Compound	Symmetry	Case	Method	Remark	Result	expt.
CuAuIn2S4	I-4	-	M06-2X	-	computed E_gap 3.54 eV	-
LaCaAuAg	F-43m	-	r2SCAN	-	electron-phonon coupling constant λ 0.471; electronic MFP λ_e (T = 300 K) 5.317 nm	-
ZnGeN₂	R3m, No. 160	-	SCAN0	-	computed E_gap 1.36 eV	ZnGeN2 (Pna21): band gap = 3.2 eV
Cu2ZnSnS4	I-4	-1.2% biaxial strain in the (001) plane	r2SCAN	-	computed E_gap 0.54 eV	-
LaTi₂Zn	P4mm, No. 99	-	HSE06	without LO-TO splitting	highest Γ-point phonon frequency 279 cm^-1	-
Cs2RbAsF6	Fm-3m	-	r2SCAN	-	cell volume per atom 21.0 Å3/atom	-
InGa₄N₅	R3m, No. 160	-	PBEsol	-	enthalpy of formation -0.41 eV/atom	-
NiRu₂Al₃	P3̄m1, No. 164	-	HSE06	doubtful: it includes the strain energy of another functional's geometry	enthalpy of formation -0.90 eV/atom	-
BSiPN₄	R3, No. 146	+3% biaxial strain parallel to (101̄0)	PBEsol	-	static dielectric constant ε_0 6.8	-
Sr₃Zn₂P₄	C2/m, No. 12	-	PBEsol	-	frequency of the lowest Γ-point optical mode (negative values denote imaginary frequencies) 90.49 cm^-1	-
Hf₂VMo₂	R3̄m, No. 166	[112̄0] axis strained uniaxially by +1.2%	LDA	-	DOS near E_F (about ±0.2 eV) 1.121 states/eV per atom	-
CaBi2ZrO6	R3	-	PBEsol	-	C33 106.7 GPa; C44 35.82 GPa; Poisson's ratio (Voigt–Reuss–Hill average) 0.347; longitudinal sound speed in the polycrystalline material 4.272 km s⁻¹; shear sound speed (polycrystalline) 2.065 km s⁻¹; Θ_D (elastic) 281.6 K	-
B2 TiRu	Pm3̄m, No. 221	-	r2SCAN+SOC	-	cell volume per atom 14.4 Å3/atom	volume = 14.47 Å³/atom (diffraction)
YRh₂Sn	I4/mmm, No. 139	-	LDA	-	enthalpy of formation -0.81 eV/atom	-
Mg2Zn2Se3Te	R3m	-	PBEsol	-	Θ_D (elastic) 238.0 K	-
Mg₄Ga₄PN₃	I4mm, No. 107	-	HSE06	doubtful: the cell and its end members may not have kept one structure	formation energy referenced to the P4/nmm phases of MgGaN and MgGaP 105.6 meV per atom	-
Hf₂S	P6₃/mmc, No. 194	+2.4% biaxial strain parallel to (101̄0)	HSE06	-	computed E_gap 0.00 eV	-
Cs₂AgTlCl₅F	I4mm, No. 107	-	SevenNet-l3i5+D3(BJ) (machine-learned potential)	-	enthalpy of formation -1.49 eV/atom	-
HgZnSSe	P6₃mc, No. 186	-	WC	doubtful: it includes the strain energy of another functional's geometry	enthalpy of formation -0.42 eV/atom	-
CaSn₂Te₃	Immm, No. 71	-	PBEsol	-	Θ_D (elastic) 219.5 K	-
ZnAlAsSe	R3m, No. 160	(0001)-plane biaxial strain: -1.5%, cell clamped out of plane	B3LYP	-	computed direct band gap 2.907 eV	-
V2Al3	C2/m	+2% uniaxial strain along [001]	revTPSS	-	computed E_gap 0.00 eV	-
InSb	-	(111)-plane biaxial strain: +4.5%, cell clamped out of plane	r2SCAN	-	⟨d_NN⟩ 2.884 Å; minimum first-shell coordination distance d_min of Sb 2.884 Å; maximum first-shell bond length around antimony 2.938 Å	-
PbB₂ZrS₃O₃	P1, No. 1	-	r2SCAN	-	density 4.451 g/cc; ⟨d_NN⟩ 1.707 Å; lattice constant a 5.597 Å; cell length b 5.629 Å; cell length c 7.017 Å; average O nearest-neighbor distance 1.351 Å	-